DFT results

SnTi2GeO8 in Cmm2, No. 35 was studied in LDA, where its CBM effective mass equals 1.35 m_e. Within LDA, Pb2TiSnO6 in I4/m (+1% biaxial strain in the (110) plane) is found to have a V/N of 12.6 Å3/atom. A15 Nb3Pt in Pm-3n was studied in PET-OMat-S (machine-learned potential) (remark: without LO-TO splitting), where its top zone-centre optical mode equals 293 1/cm. Within GGA-PBE, orthorhombic SnSrO3 in Pnma, No. 62 (uniaxial strain ε = -1% along [010]) is found to have a cell parameter a of 5.827 Å, a unit cell dimension b of 8.099 Å, a lattice constant c of 5.795 Å, a theoretical density of 6.177 g/cm^3, a mean NN distance of 2.172 Å and a min. Sr–1NN distance of 2.510 Å. In the lab, SnSrO3 (Pnma) shows a = 5.707, b = 8.064, c = 5.707 Å (diffraction, on the paper's own axes). In the lab, unstrained SnSrO3 (perovskite, Pnma) shows a density of 6.434 g/cm³ (from unit-cell volume). A sheet of Ti3S4Se2 (on the lattice of Zr3S4Se2) was studied in GGA-PBEsol, where its theoretical bandgap energy equals 0.30 eV. Within MACE-MPA-0 (machine-learned potential), AlN (aluminum nitride) ((0001)-plane biaxial strain: -1.5%, cell clamped out of plane) (remark: without LO-TO splitting) is found to have a top zone-centre optical mode of 746 1/cm. When AlN (F-43m) is measured, the highest zone-centre phonon is 646 cm⁻¹ (film, infrared spectroscopic ellipsometry). Within GGA-PBEsol, beta-NaFeO2-type MgSiN2 (-1% isotropic strain within the (010) plane) (remark: without LO-TO splitting) is found to have a top zone-centre optical mode of 957 1/cm. Experimentally, unstrained MgSiN2 (wurtzite-derived orthorhombic, Pna21) has a highest zone-centre phonon of 1026 cm⁻¹ (powder, Raman). Within GGA-PBE, intermetallic Nb2CoCuSn2 in P3m1, No. 156 (uniaxial strain ε = +1.5% along [1-100]) is found to have a density of states within about 0.2 eV of the Fermi energy of 0.852 states/eV per atom, a ΔE vs. the undeformed cell of 1.446 meV/atom and a stress along the uniaxial loading direction (positive for tension) of 1.498 GPa. MgCu2Se2 (magnesium copper selenide) in P-4m2, No. 115 (uniaxial strain ε = +0.5% along [100]) was studied in PET-MAD-S 1.6 (machine-learned potential), where its V/N equals 19.6 Å3/atom. CuLuNBr in P3m1, No. 156 was studied in GGA-PBEsol (remark: doubtful), where its direction-averaged hole mass m_h (harmonic mean) equals 2.072 m_e. Within PBEsol+SOC, In2SeS in Pmn21, No. 31 is found to have a direction-averaged hole mass m_h (harmonic mean) of 0.636 m_e. AlPTe4 in I222, No. 23 was studied in PBE+D3(BJ), where its V/N equals 30.4 Å3/atom. Within r²SCAN, MoVN2 in Pmm2 is found to have a density of states within about 0.2 eV of the Fermi energy of 0.476 states/eV per atom and a Fermi velocity averaged over the Fermi surface of 3.888 10⁵ m/s. Within PBE+U, CuNiVF6 (copper nickel vanadium fluoride) in P42nm, No. 102 is found to have a net magnetization of 0.44 Bohr magnetons per atom. MnRh2O4 (manganese rhodium oxide) in Fd-3m, No. 227 (+1.2% isotropic strain within the (001) plane) was studied in GGA-PBEsol, where its net magnetization equals 0.00 Bohr magnetons per atom. Within GGA-PBE, Fe6ZnSi (iron zinc silicide) in P2/m, No. 10 is found to have a density of states within about 0.2 eV of the Fermi energy of 0.631 states/eV per atom, a spin polarization near the Fermi level of -3.86 % and a maximum site-projected spin moment of 2.484 Bohr magnetons.